DFT results

Task: estimate the DFT-PBEsol result for 4H-SiC (-2% uniaxial strain along [11-20]).
Answer: calculated smallest direct gap 3.077 eV
As measured, unstrained SiC (3C, F-43m) has a smallest direct gap of 6.0 eV (298 K).

Q: What does AM05 give for rhombohedral Ga2CS (space group R3m) (+1% uniaxial strain along [0001])?
A: The volume is 16.3 Å³/atom.

Q: What does DFT-PBEsol give for orthorhombic ordered In0.75Ga0.25P0.25Sb0.5As0.25 (space group Pmm2) (remark: without LO-TO splitting)?
A: The highest zone-center phonon is 298 cm-1.

Q: What does PET-MAD-S 1.6 (machine-learned potential) give for Ti2CSi (space group R-3m)?
A: The formation energy is -0.83 eV/atom.

Task: estimate the DFT-PBEsol result for tetragonal NiO (space group P42/mnm).
Answer: volume 10.8 Å³/atom
As measured, NiO (Fm-3m) has a volume of 9.08 Å³/atom (diffraction).

Task: estimate the DFT-PBE result for Sn2Ge3Se3Te2 (space group R3m) (+1.2% uniaxial strain along [010]).
Answer: calculated smallest direct gap 0.429 eV

Q: What does DFT-PBE give for tetragonal CoRhNiAl3 (space group P4mm)?
A: The calculated band gap is 0.00 eV.

Q: What does PET-OMat-S (machine-learned potential) give for tetragonal Li2SrGa2 (space group I4/mmm)?
A: The lowest optical phonon at the zone centre (negative if imaginary) is 56.47 cm⁻¹.

Q: What does PW91 give for rock-salt TaC (space group Fm-3m)?
A: The density of states within about 0.2 eV of the Fermi level is 0.319 states/eV per atom and the mean Fermi velocity is 9.507 10⁵ m/s.

Q: What does MACE-MPA-0 (machine-learned potential) give for tetragonal V3PtZn8 (space group P4/mmm) (remark: not the ground state)?
A: The shear modulus (Hill average) is 58.99 GPa, the Young's modulus (Hill average) is 153.7 GPa, the elastic constant C11 is 173.6 GPa, the elastic constant C12 is 110.8 GPa, the elastic constant C13 is 105.5 GPa and the elastic constant C33 is 178.2 GPa.

Q: What does PBE+D3(BJ) give for alpha-MgCl2 (space group R-3m) (+3% biaxial strain in the (0001) plane)?
A: The energy relative to the unstrained cell is 9.869 meV/atom and the mean in-plane stress, positive in tension is 2.310 GPa.

Task: estimate the MS2 result for face-centered cubic Ni (spins ferromagnetic).
Answer: magnetic moment 0.79 μB/atom
When Ni (Fm-3m) is measured, the saturation moment per atom is 0.62 μB (ground state).

Task: estimate the DFT-PBEsol result for ScGa4Al3N8 (space group Pm) (-3% uniaxial strain along [100], other dimensions held).
Answer: electron effective mass 0.26 m_e

Q: What does rev-vdW-DF2 give for Td-WTe2 (-3.6% biaxial strain in the (001) plane, other dimensions held)?
A: The density of states within about 0.4 eV of the Fermi level is 0.270 states/eV per atom, the energy relative to the unstrained cell is 42.81 meV/atom and the mean in-plane stress, positive in tension is -7.916 GPa.

Task: estimate the MACE-MPA-0 (machine-learned potential) result for tetragonal RbLaGe2O6 (space group P4/mmm) (remark: without LO-TO splitting).
Answer: highest zone-center phonon 626 cm-1

Task: estimate the DFT-PBEsol result for hexagonal Li2Ag (space group P6/mmm) (remark: without LO-TO splitting).
Answer: highest zone-center phonon 408 cm-1

Task: estimate the PBE+D3(BJ) result for monoclinic InGe2TaTe8 (space group Cm) (+0.75% uniaxial strain along [010]).
Answer: lattice constant a 15.26 Å, lattice constant b 3.947 Å, lattice constant c 11.29 Å, density 7.154 g/cm³, mean distance to the nearest neighbour 2.756 Å and shortest distance from In to its first shell of neighbours 2.826 Å

Task: estimate the DFT-PBEsol result for CdZn5O6 (space group Cm).
Answer: volume 12.5 Å³/atom

Task: estimate the AM05 result for cubic MgMn (space group Pm-3m) (remark: not the ground state).
Answer: volume 16.3 Å³/atom

Task: estimate the AM05 result for α-Sn (space group Fd-3m).
Answer: bulk modulus 40 GPa
When it is measured, the bulk modulus is 43 GPa (diamond cubic (alpha)).

Task: estimate the PET-OMat-S+D3(BJ) (machine-learned potential) result for monoclinic ordered W0.5Mo0.5S0.5Se1.5 (space group Cm) (+3.6% shear strain between [010] and [100]).
Answer: energy relative to the unstrained cell 1.529 meV/atom and shear stress 0.695 GPa

Q: What does PET-OMAD-S (machine-learned potential) give for a two-dimensional structure of HgSiCSe (+3% biaxial strain in its plane)?
A: The lowest optical phonon at the zone centre (negative if imaginary) is 57.95 cm⁻¹.

Q: What does DFT-PBE give for Ga3AlPBi3 (space group Cm) (on the lattice of Ga3AlPSb3)?
A: The density of states within about 0.2 eV of the Fermi level is 0.074 states/eV per atom.

Q: What does DFT-PBEsol give for trigonal Mn2NiO3 (space group P-3m1) (-0.8% uniaxial strain along [0001]) (remark: doubtful: the cells may differ in a second way, such as a distortion that only some of them made, so their differences needn't come from the stated change)?
A: The magnetic moment is 1.32 μB/atom.

Q: What does PBEsol+D3(BJ) give for AlB3N2P2 (space group P3m1)?
A: The calculated band gap is 0.00 eV.

Task: estimate the DFT-PBEsol result for tetragonal TiWRu2 (space group P4/mmm) (+1.5% biaxial strain in the (001) plane).
Answer: volume 14.5 Å³/atom

Task: estimate the PET-MAD-S 1.6 (machine-learned potential) result for tetragonal YSc2As3 (space group P4/mmm).
Answer: lowest optical phonon at the zone centre (negative if imaginary) 55.97 cm⁻¹

Task: estimate the PET-OMat-S (machine-learned potential) result for Pb4SSeTe2 (space group Pm) (remark: doubtful: it includes the strain energy of another functional's geometry).
Answer: formation energy -0.46 eV/atom

Task: estimate the PBE+U result for monoclinic Mn2NiNb2O8 (space group C2/c).
Answer: formation energy -2.47 eV/atom

Task: estimate the DFT-r2SCAN result for Li2Ga (space group Cmcm) (+0.5% biaxial strain in the (010) plane) (remark: doubtful).
Answer: lattice constant b 9.301 Å, mean distance to the nearest neighbour 2.630 Å and shortest distance from Li to its first shell of neighbours 2.643 Å
When Li2Ga (Cmcm) is measured, a = 4.562, b = 9.542, c = 4.364 Å (X-ray diffraction, on the paper's own axes).

Q: What does DFT-r2SCAN give for Rb6Mn2O7 (space group P21/c)?
A: The calculated gap between filled and empty bands at the mesh's k-points, which can be wider than the band gap (0 if under 0.1 eV) is 1.10 eV.

Task: estimate the DFT (LDA) result for CdSnS2 (space group P4mm) (at 1 GPa).
Answer: volume 21.5 Å³/atom